[DFT-PBE] LaOH [P4/nmm], N_O center, 1 out of 8: substitutional energy = 5.52 eV
[DFT (LDA)] MoAs2 [C2/m]: calculated energy gap = 0.00 eV; vs experiment: band gap 0 eV (a metal, no gap)
[DFT (LDA)] BPC2, (110) film, about 11 Å thick ({112} on the underlying tetragonal axes), with Ga for the outermost B: ionisation energy = 5.04 eV
[DFT-PBE] AlB2As2P [P3m1], neutral B_Al center (site 2 of 2), 48-atom supercell, referenced to the pure elements (remark: doubtful: it includes the strain energy of another functional's geometry): defect formation enthalpy ΔH_f = 0.06 eV
[DFT (LDA)] rutile magnesium difluoride(001) [P4_2/mnm], slab thickness = 4.6 Å: ionisation energy = 7.62 eV
[PBE+D3(BJ)] Fe2Sr3O5Br2 [I4/mmm], Ni_Fe center, 1 out of 4 (remark: not the ground state; doubtful): lattice parameter along the a axis = 3.917 Å, length of lattice vector c = 25.68 Å, ⟨d⟩ from the doped site to its 5 NNs = 2.003 Å, ΔV/V (per-atom volumes) = 0.418 %
[PET-OMAD-S (machine-learned potential)] dhcp Al [P63/mmc], (0001) surface, 7.1 Å film: γ_surf = 0.97 J/m^2; vs experiment: Al (Fm-3m): mean surface energy 0.98 J/m²
[SevenNet-l3i5 (machine-learned potential)] HfSnSi2O8 [I-4m2]: volume per atom = 11.0 Å3/atom
[MACE-MPA-0 (machine-learned potential)] In3P2As [I-4m2], (100) surface, 8.5 Å film: γ_surf = 0.52 J/m^2
[hybrid DFT (HSE06)] InBAlAs3(100) [Imm2], slab thickness = 5.7 Å: workfunction = 4.55 eV
[hybrid DFT (HSE06)] digallium trisulfide (Ga2S3) [Imm2], (100) slab, slab thickness = 9.1 Å: calculated energy gap = 3.07 eV; vs experiment: bulk Ga2S3 (monoclinic, Cc): band gap 3.05 eV (single crystal, 300 K, thermoreflectance)
[hybrid DFT (HSE06)] scandium(III) phosphate (ScPO4) [I-4]: calculated energy gap = 6.74 eV; vs experiment: ScPO4 (I41/amd): band gap 7.2 eV